Formula & Space group & measured & Theory & Remark & Result \\
\hline
GdSi62P & R3m & - & r²SCAN & the magnetic order is undecided & largest atomic moment 7.02 μB; magnetisation 0.06 T; lead of parallel spins over the best other order -1 meV per magnetic atom \\
GaCo2Fe5 & P4/mmm, tetragonal & - & r²SCAN & the magnetic order is undecided & largest atomic moment 3.07 μB; magnetisation 2.09 T; size of the spin polarisation at Fermi level 50 %; lead of parallel spins over the best other order 0.0 meV per magnetic atom \\
PaSiSe & P4/nmm, tetragonal & - & r²SCAN & the magnetic order is undecided & largest atomic moment 0.19 μB \\
NiN2O6 & P-1, triclinic & - & r2SCAN+U+rVV10 & - & largest atomic moment 1.70 μB; magnetisation 0.23 T; lead of parallel spins over the best other order 1 meV per magnetic atom \\
Au3Fe4LaO12 & Im-3, cubic & - & r2SCAN+U & - & largest atomic moment 3.97 μB; magnetisation 0.00 T; lead of parallel spins over the best other order -191 meV per magnetic atom \\
Hg10GeTcSe4S8 & P1 & - & r2SCAN+rVV10 & - & largest atomic moment 2.96 μB; magnetisation 0.00 T; lead of parallel spins over the best other order -23 meV per magnetic atom \\
half-Heusler FeTiSb & - & - & r²SCAN & - & largest atomic moment 2.06 μB; magnetisation 0.21 T; size of the spin polarisation at Fermi level 85 % \\
V7S13 & P-3, trigonal & - & r²SCAN & the magnetic order is undecided & largest atomic moment 1.80 μB; magnetisation 0.29 T; size of the spin polarisation at Fermi level 100 %; lead of parallel spins over the best other order 5 meV per magnetic atom \\
BiGd3O6 & C2/m, monoclinic & - & r²SCAN & the magnetic order is undecided & largest atomic moment 6.85 μB; magnetisation 0.18 T; lead of parallel spins over the best other order -4 meV per magnetic atom \\
Mg3Mn2C5N10 & C2/m, monoclinic & - & r2SCAN+rVV10 & - & largest atomic moment 4.16 μB; magnetisation 0.00 T; lead of parallel spins over the best other order -41 meV per magnetic atom \\
Fe2Sb & R-3m, rhombohedral & - & r²SCAN & the magnetic order is undecided & largest atomic moment 2.78 μB; magnetisation 1.31 T; size of the spin polarisation at Fermi level 14 %; lead of parallel spins over the best other order 2.9 meV per magnetic atom \\
Fe3Ba7KGeS16 & Pm, monoclinic & - & r2SCAN+rVV10 & the magnetic order is undecided & largest atomic moment 2.98 μB; magnetisation 0.06 T; size of the spin polarisation at Fermi level 5 %; lead of parallel spins over the best other order -16 meV per magnetic atom \\
CoHo3I3 & P21/m, monoclinic & - & r²SCAN & 4f moments left out & largest atomic moment 0.50 μB; magnetisation 0.00 T; size of the spin polarisation at Fermi level 0.00 %; lead of parallel spins over the best other order -8 meV per magnetic atom \\
MnNi4O6 & C2/m, monoclinic & - & r2SCAN+U & - & largest atomic moment 2.78 μB; magnetisation 0.00 T; lead of parallel spins over the best other order -51.2 meV per magnetic atom \\
Ta5Hf7N18 & P3, trigonal & - & r²SCAN & the magnetic order is undecided & largest atomic moment 0.14 μB; magnetisation 0.03 T; size of the spin polarisation at Fermi level 85 % \\
Mn2Cu3Sr3O4S3 & P2, monoclinic & - & r²SCAN & - & largest atomic moment 3.62 μB; magnetisation 0.00 T; size of the spin polarisation at Fermi level 0.00 %; lead of parallel spins over the best other order -36 meV per magnetic atom \\
Cu3Au-type Pt3Mn & - & ordered moment = 3.6 μB (for Mn, 77 K, neutron diffraction with magnetization), saturation magnetisation = 0.804 T (Cu3Au (L1_2) type, 80 K) & r²SCAN & - & largest atomic moment 4.06 μB; magnetisation 0.89 T; size of the spin polarisation at Fermi level 22 %; lead of parallel spins over the best other order 29 meV per magnetic atom \\
HfCr2InK2Se8 & C2/m, monoclinic & - & r²SCAN & - & largest atomic moment 2.91 μB; magnetisation 0.00 T; size of the spin polarisation at Fermi level 0.00 %; lead of parallel spins over the best other order -5 meV per magnetic atom \\
CuV2O6 & P-1 & CuV2O6 (triclinic, P-1): ordered moment = 0.7 μB (for Cu, 0 K, powder neutron diffraction with NMR extrapolation) & r²SCAN & - & largest atomic moment 0.67 μB; magnetisation 0.00 T; lead of parallel spins over the best other order -8 meV per magnetic atom \\
TcGa14SiN16 & Cm, monoclinic & - & r²SCAN & - & largest atomic moment 2.66 μB; magnetisation 0.00 T; lead of parallel spins over the best other order -6 meV per magnetic atom \\
Ti2V3B2N3 & Cmmm & - & r²SCAN & - & largest atomic moment 0.98 μB; magnetisation 0.00 T; size of the spin polarisation at Fermi level 0.00 %; lead of parallel spins over the best other order -58 meV per magnetic atom \\
Cs3K2Ti8O18 & Pm & - & r²SCAN & - & largest atomic moment 0.25 μB; magnetisation 0.00 T; size of the spin polarisation at Fermi level 2 %; lead of parallel spins over the best other order -4 meV per magnetic atom \\
Co19Si8B4 & C2, monoclinic & - & r²SCAN & - & largest atomic moment 1.11 μB; magnetisation 0.61 T; size of the spin polarisation at Fermi level 5 %; lead of parallel spins over the best other order 23 meV per magnetic atom \\
AlAu4Cr & Pmmm, orthorhombic & - & r²SCAN & - & largest atomic moment 3.64 μB; magnetisation 0.00 T; size of the spin polarisation at Fermi level 0.00 %; lead of parallel spins over the best other order -102 meV per magnetic atom \\
Ta2Sc6C7 & C2/m, monoclinic & - & r²SCAN & the magnetic order is undecided & largest atomic moment 0.03 μB; magnetisation 0.05 T; size of the spin polarisation at Fermi level 23 % \\
Fe3Ni2Al5 & R-3m & - & r²SCAN & - & largest atomic moment 1.62 μB; magnetisation 0.00 T; size of the spin polarisation at Fermi level 0.00 %; lead of parallel spins over the best other order -97 meV per magnetic atom \\
Mn4Pr3PbO12 & Pm, monoclinic & - & r²SCAN & 4f moments left out & largest atomic moment 3.22 μB; magnetisation 0.75 T; size of the spin polarisation at Fermi level 100 %; lead of parallel spins over the best other order 75 meV per magnetic atom \\
Ag2Sb2O7 & Fd-3m, cubic & - & r²SCAN & the magnetic order is undecided & largest atomic moment 0.68 μB; magnetisation 0.14 T; size of the spin polarisation at Fermi level 76 %; lead of parallel spins over the best other order -2 meV per magnetic atom \\
CoMn11P23N & P1, triclinic & - & r²SCAN & - & largest atomic moment 2.65 μB; magnetisation 0.02 T; size of the spin polarisation at Fermi level 31 % \\
TiNi2LiSi2O8 & Pc, monoclinic & - & r2SCAN+U & - & largest atomic moment 1.72 μB; magnetisation 0.00 T; lead of parallel spins over the best other order -9.4 meV per magnetic atom \\
Mn2Co5Ir13 & Cm & - & r²SCAN & the magnetic order is undecided & largest atomic moment 3.60 μB; magnetisation 0.29 T; size of the spin polarisation at Fermi level 4 %; lead of parallel spins over the best other order -70 meV per magnetic atom \\
Nb2NiO6 & Pbcn, orthorhombic & - & r²SCAN & the magnetic order is undecided & largest atomic moment 1.64 μB; magnetisation 0.23 T; lead of parallel spins over the best other order 0.0 meV per magnetic atom \\